DFT results

Formula  Symmetry  Case  experiment  Theory  Remark  Result
rhombohedral ordered In₀.₅Al₀.₅BN₂  No. 160  -  -  PET-OMAD-S (machine-learned potential)  -  elastic constant C44 77.78 GPa; Poisson's ratio (Hill average) 0.366
tetragonal Mn₂CoPd  No. 123  -  -  r²SCAN+rVV10  -  net magnetic moment 2.3 μB per atom
rhombohedral AlB₃N₂Sb₂  No. 160  -  -  DFT (PBEsol)  -  density 5.252 g/cm³; mean distance to the nearest neighbour 1.907 Å; lattice constant a 3.341 Å; lattice constant c 32.48 Å; mean distance from the Sb site to its 4 nearest neighbours 2.181 Å
hexagonal ZrN  No. 194  [112̄0] axis strained uniaxially by -0.75%  unstrained ZrN (phase not stated): density 7.09 g/cm³ (cubic)  DFT-LDA  -  lattice constant a 3.146 Å; lattice constant c 5.421 Å; density 7.556 g/cm³; mean distance to the nearest neighbour 2.259 Å; shortest distance from Zr to its first shell of neighbours 2.259 Å; longest distance from Zr to its first shell of neighbours 2.270 Å
TiC  R3m  -  TiC (Fm-3m): volume 10.13 Å³/atom (diffraction)  PET-OMat-S (machine-learned potential)  -  volume 14 Å³ per atom
tetragonal ordered ZrGe₀.₅Si₀.₅O₄  No. 82  [110] axis strained uniaxially by -2.4%  -  PW91  -  volume 10 Å³ per atom
trigonal InGa₂BN₄  No. 156  -  -  r2SCAN meta-GGA  -  volume 11 Å³ per atom
rhombohedral Pb₄Sn₃Se₇  No. 166  R3̄m atomic arrangement with 14% mixed pairs  -  MACE-MPA-0 (machine-learned potential)  -  volume 29 Å³ per atom
monoclinic ordered CdS₀.₆Se₀.₄  No. 8  -3% equibiaxial strain in (001)  -  DFT (PBE)  -  lattice constant a 13.73 Å; lattice constant b 4.138 Å; lattice constant c 10.54 Å; density 5.068 g/cm³; mean distance to the nearest neighbour 2.569 Å; shortest distance from Cd to its first shell of neighbours 2.542 Å
trigonal Ru₃PtRh₂  No. 156  -  -  PET-OMat-S (machine-learned potential)  -  volume 14 Å³ per atom
WSeTe  P-6m2  -1.5% biaxial strain in the (0001) plane  -  PBE+D3(BJ)  without LO-TO splitting  highest zone-center phonon frequency 298 cm⁻¹
rhombohedral ordered Mg₀.₅Cd₀.₅S₀.₅Se₀.₅  No. 160  -  -  GLLB-SC  -  mean electron effective mass 0.21 electron masses
orthorhombic TiMo  No. 65  at p = 8 GPa  -  PBEsol+SOC  -  density of states at the Fermi level 1.110 states/eV per atom; mean Fermi velocity 4.582 10⁵ m/s
monoclinic Au₃Cu₅Sn₈  No. 6  [001] axis strained uniaxially by +2%  -  PET-OMat-S (machine-learned potential)  -  energy relative to the unstrained cell 2.183 meV/atom; uniaxial stress, positive in tension 1.598 GPa
ZrTiO4  I-4m2  +1.5% biaxial strain in the (001) plane  -  PET-OMat-S (machine-learned potential)  -  volume 13 Å³ per atom
monoclinic Bi₃Sb₅  No. 8  Cm atomic arrangement with 42% mixed pairs  -  SevenNet-l3i5 (machine-learned potential)  -  energy relative to the R3m order 7.551 meV/atom
monoclinic PaOBr₃  No. 12  -  volume 27.98 Å³/atom (diffraction)  r²SCAN+D3(BJ)  -  volume 29 Å³ per atom
orthorhombic GaB₃N₂P₂  No. 44  +1.6% equibiaxial strain in (010)  -  GFN1-xTB (tight binding)  -  energy relative to the unstrained cell 6.289 meV/atom; mean in-plane stress, positive in tension 4.413 GPa
ZrPI  -  sheet, +3% biaxial strain in its plane  -  r2SCAN meta-GGA  -  lowest optical phonon at the zone centre (negative if imaginary) 79.22 cm⁻¹
monoclinic ordered Cd₀.₂₅Hg₀.₂₅Zn₀.₅S  No. 8  -2.4% equibiaxial strain in (010)  -  Stillinger-Weber (force field)  -  energy relative to the unstrained cell 11.86 meV/atom; mean in-plane stress, positive in tension -3.619 GPa
cubic SrF2  Fm-3m  +2% biaxial strain in the (110) plane, other dimensions held  -  PET-OMat-S (machine-learned potential)  -  energy relative to the unstrained cell 6.135 meV/atom; mean in-plane stress, positive in tension 2.788 GPa
cubic FeRu  No. 221  -  -  DFT-LDA  not the ground state  density of states within about 0.2 eV of the Fermi level 1.250 states/eV per atom; mean Fermi velocity 4.326 10⁵ m/s; spin polarisation near the Fermi level -31.50 %; largest spin moment on one atom 2.157 μB
hexagonal TaC  No. 186  -  -  r2SCAN meta-GGA  -  density of states within about 0.4 eV of the Fermi level 0.341 states/eV per atom
tetragonal ordered BaZr₀.₅Ti₀.₅O₃  No. 123  [110] axis strained uniaxially by +3%  -  PET-OMat-S+D3(BJ) (machine-learned potential)  -  volume 14 Å³ per atom